1. Mo₄CoPtNi₂ (space group P4/mmm): DFT-PBEsol density of states within about 0.2 eV of the Fermi level 0.808 states/eV per atom, spin polarisation near the Fermi level 4.19 %, largest spin moment on one atom 0.759 μB
2. Fe₃Si (space group Pm3̄m): DFT-PBEsol (remark: doubtful) elastic constant C44 132.1 GPa, Poisson's ratio (Hill average) 0.357
3. Pt4SiGe3 (space group Pm): PW91 (remark: doubtful: it includes the strain energy of another functional's geometry) energy of formation -0.45 eV/atom
4. Ag₃Sn (space group I4/mmm): PET-OMat-S (machine-learned potential) volume 19.4 Å³/atom; vs experiment: Ag3Sn (Pmmn): volume 18.49 Å³/atom (diffraction)
5. Al₃P₂As (space group P3m1), -3.6% axial strain along [0001] at fixed cross-section: DFT-PBE (remark: without LO-TO splitting) top optical phonon 451 cm-1
6. Zn₃P₂ (space group Ia3̄): PBE+D3(BJ) (remark: doubtful: it includes the strain energy of another functional's geometry) energy of formation -0.12 eV/atom; vs experiment: Zn3P2 (P42/nmc): formation enthalpy -0.3296 eV/atom (298 K, relative to white phosphorus)
7. MoPt₂ (space group Immm), (001) biaxial strain, ε∥ = +2.4%, ε⊥ = 0: PET-OMAD-S (machine-learned potential) energy relative to the unstrained cell 32.99 meV/atom, mean in-plane stress, positive in tension 14.02 GPa
8. antifluorite Be₂C, +2.4% (110) biaxial strain: HSE06@PBE calculated band gap 1.74 eV
9. Cu₃PS₄ (space group Pmc2₁): PBE+D3 (remark: doubtful: it includes the strain energy of another functional's geometry) energy relative to the Pmn21 order 131.9 meV/atom
10. BiSbSe3 (space group C2/m): PBE+D3(BJ) mean distance from the Se site to its first shell of neighbours 2.895 Å
11. Mn₂RhCo (space group Fm3̄m): SevenNet-0 (machine-learned potential) lowest optical phonon at the zone centre (negative if imaginary) 114.5 cm⁻¹
12. FeAl (space group Pm-3m): DFT (LDA) bulk modulus 203 GPa; vs experiment: bulk modulus 152 GPa